{"compound": "orthorhombic InRhCa", "space_group": "#62", "method": "HSE", "theoretical band-gap energy [eV]": 0.00}
{"compound": "tetragonal Hf2Sr3S7", "space_group": "#139", "system": "at the lattice parameters of Ba3Hf2S7", "method": "HSE", "theoretical band-gap energy [eV]": 1.45}
{"compound": "Fe4Co2SiGe", "space_group": "P-4m2", "system": "+4.5% shear strain between [001] and [100]", "method": "GGA-PBEsol", "theoretical band-gap energy [eV]": 0.00}
{"compound": "cubic HfLa", "space_group": "#221", "method": "HSEsol", "theoretical band-gap energy [eV]": 0.00}
{"compound": "hexagonal PbHgEu", "space_group": "#186", "method": "HSE", "theoretical band-gap energy [eV]": 0.00}
{"compound": "hexagonal Zr4C2PSe", "space_group": "#187", "method": "HSE", "theoretical band-gap energy [eV]": 0.00}
{"compound": "cubic Y3Si", "space_group": "#221", "method": "HSE12", "theoretical band-gap energy [eV]": 0.00}
{"compound": "tetragonal Ca3Sr2Ba", "space_group": "#123", "system": "ε_biax = -2% in the (100) plane", "method": "r²SCAN", "theoretical band-gap energy [eV]": 0.00}
{"compound": "rhombohedral Ga6InN4As3", "space_group": "#160", "system": "ε_biax = +1% in the (0001) plane", "method": "HSE12s", "theoretical band-gap energy [eV]": 0.00}
{"compound": "3R-molybdenum diselenide", "system": "+1% strain applied along the [0001] axis", "method": "LAK", "theoretical band-gap energy [eV]": 1.18, "lab value": "MoSe2 (R3m): optical gap 1.54 eV (nanostructure, 1 layer, photoluminescence)"}
{"compound": "As4GeS8", "space_group": "F-43m", "method": "vdW-DF3-opt2", "theoretical band-gap energy [eV]": 0.77}
{"compound": "MgPbZn4Te6", "space_group": "P3m1", "system": "on the lattice of MgHgZn4Te6", "method": "LDA", "theoretical band-gap energy [eV]": 0.72}